[PET-OMAD-S+D3(BJ) (machine-learned potential)] RbCu2VS4 (Ama2): volume = 20.2 Å³ per atom [experiment: volume 22.71 Å³/atom (293 K, diffraction)]
[DFT-HSE06] Cs3AuBr2 (Immm, no. 71): volume = 50.4 Å³ per atom
[AM05] Al2PAs (P-4m2, no. 115), external pressure of 2 GPa: volume = 21.1 Å³ per atom
[DFT-PBEsol] TiRhCu4 (F-43m, no. 216): volume = 12.3 Å³ per atom
[N12] InS (Pnnm), +1% biaxial strain in the (100) plane: volume = 24.7 Å³ per atom [experiment: unstrained InS (Pnnm): volume 23.29 Å³/atom (diffraction)]
[r²SCAN+SOC] HfRhPtAu (Pmmm, no. 47): volume = 16.1 Å³ per atom
[MACE-MPA-0 (machine-learned potential)] VWRhPd (Pmmm, no. 47): volume = 14.5 Å³ per atom
[DFT-r2SCAN] PbSc2SnO6 (R3, no. 146): volume = 13.1 Å³ per atom